Within hybrid DFT (HSE06), As3Ga3InSb (space group Amm2) is found to have a computed widest gap near the Fermi level of 0.632 eV and a computed gap between filled and empty levels of 0.632 eV.
A neutral Ca vacancy (Vac_Ca) (site 1 of 3) in Ca5O6V (space group C2/m) (36-atom supercell) was studied in DFT (r2SCAN) (remark: not the ground state), where its computed widest gap near the Fermi level equals 1.863 eV and its computed gap between filled and empty levels equals 0.000 eV.
When undoped CuInS2 (chalcopyrite, I-42d) is measured, the band gap is 1.54 eV. A Ga-on-Cu substitution (GaCu) in roquesite (CuInS2) (on 1 of 8 sublattice sites) was studied in hybrid DFT (HSE06), where its computed widest gap near the Fermi level equals 0.794 eV and its computed gap between filled and empty levels equals 0.000 eV.
Within hybrid DFT (HSE06), Sn3Ge5SeTe7 (space group P1) is found to have a computed widest gap near the Fermi level of 0.495 eV and a computed gap between filled and empty levels of 0.495 eV.
Mo2S5Te3W2 (space group Pm) was studied in HSE06+D3(BJ), where its computed widest gap near the Fermi level equals 0.837 eV and its computed gap between filled and empty levels equals 0.837 eV.
Ba2GaNbO6 (space group P4/mmm) was studied in hybrid DFT (HSE06), where its computed widest gap near the Fermi level equals 1.937 eV and its computed gap between filled and empty levels equals 1.937 eV.
Within WC, a neutral O vacancy (VO) (site 3 of 3) in Ba2Lu2O5 (space group Ima2) (36-atom supercell) is found to have a computed widest gap near the Fermi level of 1.486 eV and a computed gap between filled and empty levels of 0.793 eV.
BaHInSn (space group P3m1) was studied in hybrid DFT (HSE06), where its computed widest gap near the Fermi level equals 0.840 eV and its computed gap between filled and empty levels equals 0.840 eV.
As measured, undoped AgGaO2 (3-layer polytype, R-3m) has a band gap of 2.5 eV (powder, diffuse reflectance). An Au-on-Ga substitution (AuGa) in α-AgGaO2 (space group R-3m) (on 1 of 7 sublattice sites) was studied in MS1, where its computed widest gap near the Fermi level equals 0.290 eV and its computed gap between filled and empty levels equals 0.290 eV.
Within HSE12s, an In-on-Zn substitution (InZn) in a sheet of SSeSnZn (on 1 of 9 sublattice sites) (remark: doubtful: the k-mesh, or the interpolation on it, may be too coarse) is found to have a computed widest gap near the Fermi level of 1.449 eV, a net spin moment of the cell of 1 μB and a largest spin moment on one atom of 0.159 μB.
Within B3PW91, Cd2Mg2S5Zn (space group Cm) is found to have a computed widest gap near the Fermi level of 3.427 eV and a computed gap between filled and empty levels of 3.427 eV.
A Na-on-K substitution (NaK) in CsKMgPb (space group Ama2) (on 1 of 8 sublattice sites) was studied in HISS, where its computed widest gap near the Fermi level equals 0.305 eV and its computed gap between filled and empty levels equals 0.305 eV.
Within rMS-RPBEl, AgAlSe2O8 (space group C2/m) is found to have a computed widest gap near the Fermi level of 2.157 eV and a computed gap between filled and empty levels of 2.157 eV.
A neutral Bi-on-La antisite defect (BiLa) in BiLaO3 (space group R-3) (30-atom supercell) was studied in SG4, where its computed widest gap near the Fermi level equals 2.441 eV and its computed gap between filled and empty levels equals 2.441 eV.
Within WC, a Zr-on-Se substitution (ZrSe) in O3SeSr (space group Pnma) (on 1 of 8 sublattice sites) is found to have a computed widest gap near the Fermi level of 3.882 eV and a computed gap between filled and empty levels of 3.882 eV.
Within hybrid DFT (HSE06), a neutral Sb vacancy (VSb) (site 1 of 4) in GaIn4PSb4 (space group Cm) (30-atom supercell) is found to have a computed widest gap near the Fermi level of 0.398 eV and a computed gap between filled and empty levels of 0.000 eV.